At the DFT-LDA level, the GeIrPtSi(100) surface (#31) (film 10.8 angstroms in thickness) shows a work function of 4.92 eV.
According to PBE+D3(BJ), a two-dimensional structure of 6R-tantalum disulfide (4 layers thick) (remark: doubtful) has a work function of 5.88 eV. When TaS2 (P63/mmc) is measured, the work function is 5.6 eV.
At the DFT (PBE) level, the Ca3Hg2(100) surface (#127) (film 12.6 angstroms in thickness) shows a work function of 2.99 eV.
At the DFT (PBE) level, the GeSi3W2(010) surface (#38) (film 4.6 angstroms in thickness) shows a work function of 4.62 eV.